Computed values

With vdW-DF3-opt2, we obtain for farringtonite Mg₃(PO₄)₂ a V/N of 12 Å3/atom. In the lab, it shows a volume of 10.99 Å³/atom (diffraction).

With MS2, we obtain for vacancy-ordered double perovskite Rb₂TeBr₆ in Fm3̄m a V/N of 36 Å3/atom.

Calculations on BiTaO₄ in Pnna with PBE yield a V/N of 14 Å3/atom. When it is measured, the volume is 13.72 Å³/atom (diffraction).

With HSEsol, we obtain for trirutile-type MgTa₂O₆ a V/N of 11 Å3/atom. As measured, it has a volume of 11.38 Å³/atom (diffraction).

Calculations on MgB₄ in Pnma with HSE06 yield a V/N of 9 Å3/atom. When it is measured, the volume is 9.04 Å³/atom (diffraction).

With revTPSS, we obtain for cubic Laves phase HoRh₂ a V/N of 17 Å3/atom. In experiments on it, the volume is 17.06 Å³/atom (diffraction).

With MS2, we obtain for Tl₄PbTe₃ in I4/mcm a V/N of 31 Å3/atom. In the lab, it shows a volume of 31.96 Å³/atom (diffraction).

With PET-OMATPES (a learned potential that was trained on r²SCAN), at its own relaxed structure and not DFT's, we obtain for AlB2-type ScB₂ in P6/mmm a V/N of 10 Å3/atom. Experimentally, it has a volume of 10.08 Å³/atom (diffraction).

With LAK, we obtain for LuN in Fm-3m a V/N of 14 Å3/atom. Measurements on it find a volume of 13.53 Å³/atom (diffraction).

Calculations on ZnBr2 in I41/acd with SCAN yield a V/N of 30 Å3/atom. Measurements on it find a volume of 29.42 Å³/atom (diffraction).

With r²SCAN+D4, we obtain for LuAu₂ in I4/mmm a V/N of 20 Å3/atom.

With r2SCAN, we obtain for WOCl4 in I4 a V/N of 25 Å3/atom. In experiments on WOCl4 (I4), the volume is 23.94 Å³/atom (diffraction).

With optB88-vdW, we obtain for Ag₂WO₄ in Pnn2 a V/N of 14 Å3/atom.

With PBEsol, we obtain for rock salt CsF a V/N of 26 Å3/atom. When it is measured, the volume is 27.11 Å³/atom (diffraction).

With r2SCAN, we obtain for cubic LuH₂ a V/N of 10 Å3/atom. As measured, it has a volume of 10.62 Å³/atom (diffraction).

Calculations on rhombohedral Bi in R-3m with r2SCAN yield a V/N of 37 Å3/atom. In the lab, Bi (R-3m) shows a volume of 35.38 Å³/atom (diffraction).

Calculations on Ba₂B₆O₉(OH)₄ in P2₁ with MS2 yield a V/N of 10 Å3/atom. Experiment gives Ba2B6O9(OH)4 (P21) a volume of 9.86 Å³/atom (296 K, diffraction).

Calculations on chalcopyrite CuAlS2 in I-42d with vdW-DF2 yield a V/N of 20 Å3/atom. When it is measured, the volume is 18.57 Å³/atom (diffraction).

With r²SCAN+D4, we obtain for Pr₂Te₄O₁₁ in C2/c a V/N of 15 Å3/atom. In the lab, it shows a volume of 14.89 Å³/atom (diffraction).

With PBE, we obtain for antifluorite Rb₂S a V/N of 40 Å3/atom. As measured, it has a volume of 37.31 Å³/atom (diffraction).

With RPBE, we obtain for SiS2-type BeBr₂ (remark: it relaxed far from the starting structure) a V/N of 42 Å3/atom. Experimentally, BeBr2 (Ibam) has a volume of 26.77 Å³/atom (diffraction).

With PBE, we obtain for Sm₂Ti₂O₅S₂ in I4/mmm a V/N of 16 Å3/atom. Experiment gives it a volume of 15.22 Å³/atom (diffraction).

Calculations on cotunnite-type PbBr2 in Pnma with r2SCAN yield a V/N of 32 Å3/atom. In experiments on PbBr2 (Pnma), the volume is 30.34 Å³/atom (diffraction).

Calculations on CoCO₃ in R3̄c with r2SCAN yield a V/N of 9 Å3/atom. In experiments on it, the volume is 9.39 Å³/atom (diffraction).